Calculations on YAlO3 (No. 62) (biaxially strained by +1% in the (001) plane) with PET-MAD-S 1.6 (machine-learned potential) yield a strain energy of 2.307 meV atom⁻¹ and a mean biaxial stress (tension positive) of 3.575 GPa.

With LDA, we obtain for Ba3Nb2SnO9 (P-3m1) a DOS within ~0.4 eV of EF of 0.285 states/eV per atom.

Calculations on Po (P3221) with r2SCAN yield a lowest optical phonon frequency at Γ (imaginary shown as negative) of 56.00 cm⁻¹.

Calculations on C5H4N2O2 (No. 11) (at 4 GPa) with PET-OMAD-S+D3(BJ) (machine-learned potential) yield an average volume per atom of 7.9 Å³ per atom. In the lab, C5H4N2O2 (P21/m) at ambient pressure shows a volume of 10.17 Å³/atom (293 K, diffraction).

Calculations on Ca2Cu2Cr2TeS5 (No. 6) with PET-OMat-S (machine-learned potential) yield a bulk modulus of 59 GPa.

Calculations on CaH2 (Fm-3m) with PET-MAD-S 1.6 (machine-learned potential) yield an average volume per atom of 13.0 Å³ per atom. In the lab, CaH2 (Pnma) shows a volume of 11.98 Å³/atom (diffraction).

Calculations on Sr3AsClBr2 (No. 123) (biaxially strained by -1% in the (001) plane) with LAK yield a harmonic mean of the directional hole effective masses of 0.444 mₑ, a strain energy of 2.407 meV atom⁻¹ and a mean biaxial stress (tension positive) of -1.004 GPa.

Calculations on Pb2TiO4 (No. 139) (at 9 GPa) with HSE06 yield a calculated lowest direct bandgap of 2.623 eV.

With SevenNet-l3i5 (machine-learned potential), we obtain for Cu2ZnGeTe3Se (Amm2) (Cm order with 42% unlike pairs) an average volume per atom of 26.6 Å³ per atom.

With SevenNet-0 (machine-learned potential), we obtain for Ag5Mn2Sb (No. 107) (remark: doubtful: it relaxed to a cell whose proportions differ from the given one's by over 8%) an E_form of 0.17 eV per atom.

Calculations on W2Mo2SeTe7 (No. 156) (under uniaxial strain of +2% in the [1-100] direction) with r2SCAN+rVV10 yield an electron effective mass m* of 0.71 mₑ.

Calculations on Ti2ZrMoC4 (C2/m) with PBEsol yield a bulk modulus of 280 GPa.

With LDA, we obtain for AuAg4CuSn4 (No. 6) (at 4 GPa) a DOS within ~0.2 eV of EF of 0.314 states/eV per atom.

With MACE-MPA-0 (machine-learned potential), we obtain for V5Co (No. 65) an E_form of -0.10 eV per atom.

With SOGGA11, we obtain for Hg4SSeTe2 (No. 1) (remark: doubtful: it includes the strain energy of another functional's geometry) a ΔE relative to the I-42m configuration of -2.569 meV atom⁻¹.

Calculations on Co2B (No. 140) with PBEsol yield an E_form of -0.31 eV per atom.